Within GGA-PBEsol, the (001) surface of monoclinic MgFeF₄ (magnesium iron fluoride) in C2/c (t_film = 3.6 Å) is found to have a largest spin moment on one atom of 3.423 μB.
Within MVS, triclinic Ca₂MoN₃ (calcium molybdenum nitride) in P1̄ is found to have a mean electron effective mass of 0.94 electron masses.
The (110) surface of Ca2LaCu4Ga2 in C2/m (7.8 Å film) was studied in vdW-DF-C09, where its work function equals 2.74 eV.
Within r2SCAN+D3(BJ), the rhombohedral Li₂HCl(112̄0) surface in R3̄m (t_film = 15.0 Å) is found to have an ionization potential of 5.74 eV.
Within GGA-PBEsol, hexagonal Gd-Fe compound GdFe₅ in P6/mmm is found to have a density of states within about 0.4 eV of the Fermi level of 0.999 states/eV per atom, a spin polarisation near the Fermi level of -1.25 % and a largest spin moment on one atom of 7.138 μB.
monoclinic Ca-Pd-Zn compound Ca₃PdZn₈ in C2/m was studied in EV93, where its density of states within about 0.4 eV of the Fermi level equals 0.418 states/eV per atom.
A 2D sheet of monoclinic Ga₄TeS₃ in Cm (1L) was studied in DFT-LDA (remark: doubtful), where its ionization potential equals 5.31 eV.
InAlP2 in Aem2 was studied in HSE, where its theoretical widest gap near the Fermi level equals 2.244 eV and its theoretical gap between filled and empty levels equals 2.244 eV. Experimentally, Al0.5In0.5P (alloy, F-43m) has a smallest direct gap of 2.61 eV (film, 6e+17 carriers per cm³, p-type cladding layer in laser structure, photoreflectance).
Within mBEEF, the orthorhombic Cd₂HgSe₂Te(010) surface in Imm2 (t_film = 11.1 Å) is found to have an electron affinity of 4.62 eV.
An Ag dopant on a Pt site in cooperite (platinum(II) sulfide) (1/16 substitution) was studied in MACE-MPA-0 (machine-learned potential), where its substitution energy equals 0.77 eV.
Within r²SCAN, Rh5NiAl4 in P4/mmm is found to have a density of states within about 0.4 eV of the Fermi level of 0.384 states/eV per atom, a spin polarisation near the Fermi level of -43.58 % and a largest spin moment on one atom of 1.103 μB.
the trigonal Mg₂SeTe(112̄0) surface in P3m1 (t_film = 8.8 Å) was studied in r²SCAN, where its electron affinity equals 3.03 eV.
the rhombohedral Co-Ag-Cu compound Co₃AgCu₃(112̄0) surface in R3m (t_film = 3.8 Å) was studied in PET-OMat-S (machine-learned potential), where its surface energy equals 1.69 J/m².
Within HSE, the (100) surface of orthorhombic Cd₄ZnS₅ (cadmium zinc sulfide) in Imm2 (t_film = 8.1 Å) is found to have a mean distance to the nearest neighbour of 2.418 Å, a distance between the film's outermost nuclei of 6.616 Å and a shortest distance between two atoms of 2.272 Å.
Within GGA-PBEsol, Pd substituting for P (site 1 of 4) in beta-ZnP2 in P21/c (1 in 32) (remark: doubtful: the cell isn't fully relaxed) is found to have a theoretical widest gap near the Fermi level of 0.374 eV and a theoretical gap between filled and empty levels of 0.000 eV. In experiments on undoped ZnP2 (beta, monoclinic, P21/c), the band gap is 1.6 eV (exciton optical spectroscopy).
A neutral Ge vacancy in HfGe3Si2N8 in R3m (28-atom cell, from the pure elements) was studied in BEEF-vdW (remark: doubtful: it includes the strain energy of another functional's geometry), where its formation energy equals 3.64 eV.
Ti3SiO8 in Pm was studied in optB86b-vdW, where its theoretical widest gap near the Fermi level equals 2.603 eV and its theoretical gap between filled and empty levels equals 2.603 eV.
A Se dopant on a P site (4-fold site) in tetragonal BaYMn₄P₄ (barium yttrium manganese phosphide) in P4/mmm (1/16 substitution) was studied in PBEsol+DMFT, where its largest lasting moment of a d shell in the paramagnet equals 2.422 μB and its largest instantaneous moment of a d shell equals 2.890 μB.
Ag substituting for Mg in CaMgGa2 in P4/mmm (1 in 8) was studied in PBEsol+SOC, where its density of states within about 0.4 eV of the Fermi level equals 0.336 states/eV per atom.
A Cd dopant on an In site in CsCl-type RhIn in Pm3̄m (1/16 substitution) was studied in HSE (remark: doubtful: it includes the strain energy of another functional's geometry), where its substitution energy equals 0.23 eV.
Ba2UMnS6 in Fm-3m was studied in HSE (remark: doubtful: it includes the strain energy of another functional's geometry), where its formation energy equals -1.72 eV per atom.
Within DFT-LDA, Al substituting for Ga in La3Ni4Ga2 in C2/m (1 in 6) is found to have a density of states within about 0.4 eV of the Fermi level of 0.801 states/eV per atom.
the hexagonal Sc-Al compound ScAl₂(112̄0) surface in P6/mmm (t_film = 13.4 Å) was studied in r²SCAN, where its work function equals 4.39 eV.
Within DFT-LDA, NiCuS4 in C2/c (remark: doubtful: it includes the strain energy of another functional's geometry) is found to have a formation energy of -0.28 eV per atom.
tetragonal Be₂SnSiAs₄ in I4̄ was studied in GGA-PBEsol, where its formation energy equals -0.17 eV per atom.
Within GGA-PBEsol, a neutral N vacancy (2-fold site) in SrN6 in Fddd (56-atom cell) is found to have a theoretical widest gap near the Fermi level of 3.455 eV and a theoretical gap between filled and empty levels of 0.129 eV.
Within r²SCAN, orthorhombic Sr₂ZnO₃ (strontium zinc oxide) in Pnma is found to have a lattice constant a of 7.222 Å, a lattice constant b of 3.485 Å and a lattice constant c of 13.92 Å.
Within PET-OMat-S (machine-learned potential), orthorhombic Sr-Ca-Au-Al compound SrCa₃Au₈Al₄ in Imm2 is found to have a formation energy of -0.66 eV per atom.
Si substituting for P (site 4 of 4) in In2Ga3P4Sb in Cm (1 in 12) was studied in GAM, where its theoretical gap between filled and empty levels equals 0.000 eV.
the tetragonal Ca-Ag-Zn compound Ca₅Ag₄Zn(110) surface in P4/mmm (t_film = 7.8 Å) was studied in r²SCAN, where its surface energy equals 0.70 J/m².
Within r²SCAN, the (010) surface of monoclinic Cs₂CaCd₂S₄ (cesium calcium cadmium sulfide) in C2/m (t_film = 8.4 Å) is found to have an ionization potential of 4.28 eV.
Nb substituting for Te in a sheet of ZrTeS4 (1 in 6) was studied in GGA-PBEsol, where its substitution energy equals -2.64 eV.